{"compound": "tetragonal CsPb2Br5", "space_group": "No. 140", "method": "HSE", "unit-cell parameter a [Å]": 8.553, "c-axis lattice parameter [Å]": 15.981, "lab value": "a = 8.48, c = 15.25 Å (body-centered tetragonal, 300 K)"}
{"compound": "HgSb4S8", "space_group": "No. 15", "method": "BLYP", "remark": "it relaxed far from the starting structure", "unit-cell parameter a [Å]": 25.294, "lattice parameter b [Å]": 4.733, "c-axis lattice parameter [Å]": 31.362, "β angle [deg]": 103.09}
{"compound": "zincblende HgSe", "method": "AM05", "unit-cell parameter a [Å]": 6.158, "lab value": "a = 6.072 Å (diffraction)"}
{"compound": "SmRh2", "space_group": "No. 227", "method": "RPBE", "unit-cell parameter a [Å]": 7.670, "lab value": "a = 7.539 Å (MgCu2 type)"}
{"compound": "rhombohedral GeTe", "method": "B3LYP", "remark": "it relaxed far from the starting structure", "unit-cell parameter a [Å]": 4.034, "c-axis lattice parameter [Å]": 29.512, "lab value": "a = 4.163 Å (powder X-ray diffraction)"}
{"compound": "alpha-SnS", "space_group": "No. 62", "method": "AM05", "unit-cell parameter a [Å]": 11.121, "lattice parameter b [Å]": 3.977, "c-axis lattice parameter [Å]": 4.305, "lab value": "a = 11.19, b = 3.98, c = 4.33 Å (295 K, synchrotron powder XRD, on the paper's own axes)"}
{"compound": "hcp Gd", "space_group": "P63/mmc", "method": "revPBE+D3", "unit-cell parameter a [Å]": 3.517, "c-axis lattice parameter [Å]": 5.637, "lab value": "a = 3.634, c = 5.781 Å (α, hP2, 298 K)"}
{"compound": "rhombohedral KIO3", "space_group": "R3m", "method": "r2SCAN+rVV10", "unit-cell parameter a [Å]": 6.197, "c-axis lattice parameter [Å]": 7.762}
{"compound": "K2Hg3Sn2S8", "space_group": "Aea2", "method": "LAK", "unit-cell parameter a [Å]": 19.868, "lattice parameter b [Å]": 10.063, "c-axis lattice parameter [Å]": 8.719, "lab value": "a = 19.563, b = 9.853, c = 8.467 Å (single crystal, single-crystal X-ray diffraction, on the paper's own axes)"}
{"compound": "PdSn2", "space_group": "No. 142", "method": "PBE0", "unit-cell parameter a [Å]": 6.546, "c-axis lattice parameter [Å]": 24.266, "lab value": "a = 6.49, c = 24.39 Å (low-temperature, tI48)"}
{"compound": "TiAu2", "space_group": "No. 139", "method": "HSE06+D3", "unit-cell parameter a [Å]": 3.361, "c-axis lattice parameter [Å]": 8.525, "lab value": "a = 3.419 Å"}
{"compound": "cubic Laves phase YRh2", "method": "LDA", "unit-cell parameter a [Å]": 7.382, "lab value": "a = 7.459 Å (C15 Cu2Mg type)"}
{"compound": "L12 Mn3Ir", "method": "HSE06+D3", "unit-cell parameter a [Å]": 3.860, "lab value": "a = 3.778 Å (L12 ordered cubic)"}
{"compound": "GdNi", "space_group": "No. 63", "method": "GGA-PBE", "unit-cell parameter a [Å]": 3.774, "lattice parameter b [Å]": 10.392, "c-axis lattice parameter [Å]": 4.220, "lab value": "a = 3.778, b = 10.365, c = 4.221 Å (diffraction, on the paper's own axes)"}
{"compound": "Mg4Nb2O9", "space_group": "P-3c1", "method": "r2SCAN0", "unit-cell parameter a [Å]": 5.126, "c-axis lattice parameter [Å]": 13.922, "lab value": "a = 5.161, c = 14.028 Å (diffraction)"}
{"compound": "CuSO4·5H2O", "space_group": "No. 2", "method": "revPBE", "remark": "it relaxed far from the starting structure", "unit-cell parameter a [Å]": 6.117, "lattice parameter b [Å]": 6.495, "c-axis lattice parameter [Å]": 12.657, "α [deg]": 89.45, "β angle [deg]": 84.13, "γ [deg]": 73.84, "lab value": "a = 5.968, b = 6.096, c = 10.637 Å (single crystal, 100 K, single-crystal X-ray diffraction, on the paper's own axes)"}